DFT results

r2SCAN+SOC predicts that hexagonal Lu (space group #194) has a density of states within about 0.2 eV of the Fermi level of 1.564 states/eV per atom and a mean Fermi velocity of 3.105 10⁵ m/s. DFT (PBEsol) gives N substituting for P (site 1 of 3) in trigonal ordered AlP0.5As0.5 (space group #156) (1 in 12) a lattice constant a of 3.907 Å, a lattice constant c of 19.12 Å, a mean distance from the doped site to its 4 nearest neighbours of 2.042 Å and a change in volume per atom of -2.574 %. PBE0@PBE predicts that orthorhombic SiO2 (space group #33) has a calculated smallest direct gap of 8.230 eV. Experimentally, SiO2 (P42/mnm) has an optical gap of 8.75 eV (single crystal, 290 K, optical absorption threshold). DFT (PBEsol) predicts that an orthorhombic Cu2Al3(001) slab (space group #71) (13.9 Å film) has a mean distance to the nearest neighbour of 2.627 Å, a distance between the film's outermost nuclei of 12.44 Å and a shortest distance between two atoms of 2.599 Å. DFT (PBE) gives the (100) surface of LaNi2Ge2 (space group I4/mmm) (8.3 Å film) (remark: doubtful) a density of states within about 0.2 eV of the Fermi level of 0.677 states/eV per atom. DFT (r2SCAN) gives Ba2Sr2MoRuO8 (space group Amm2) (remark: doubtful: it includes the strain energy of another functional's geometry) an energy of formation of -2.56 eV per atom. r2SCAN+D3(BJ)-ATM predicts that a sheet of H2Al2SO3 has a mean in-plane Young's modulus of the sheet of 174.5 N/m. DFT (PBE) gives a rhombohedral HfSiC2(11-20) slab (space group #160) (6.6 Å film) a calculated band gap of 0.87 eV. DFT (PBE) predicts that the (11-20) surface of In3Al2P5 (space group R3m) (6.1 Å film) has a mean distance to the nearest neighbour of 2.435 Å, a distance between the film's outermost nuclei of 4.721 Å and a shortest distance between two atoms of 2.335 Å. SevenNet-l3i5 (machine-learned potential) predicts that tetragonal CoAl6 (space group #139) has an elastic constant C44 of 15.88 GPa, a Poisson's ratio (Hill average) of 0.380, a longitudinal speed of sound in a polycrystal of 6.427 km/s, a transverse speed of sound in a polycrystal of 2.830 km/s and an elastic Debye temperature of 383.9 K. DFT (PBEsol) predicts that rhombohedral RuCu (space group #166) has a lattice constant a of 2.612 Å, a lattice constant c of 12.81 Å, a density of 10.84 g/cm³, a mean distance to the nearest neighbour of 2.612 Å and a shortest distance between two atoms of 2.612 Å. DFT (PBEsol) predicts that neutral antisite Ga on the Al sublattice in monoclinic Ga2Al2GeO8 (space group #12) (26-atom cell) has a mean outward shift of the defect site's first shell of neighbours of 0.054 Å and a largest shift of a host atom of 0.069 Å.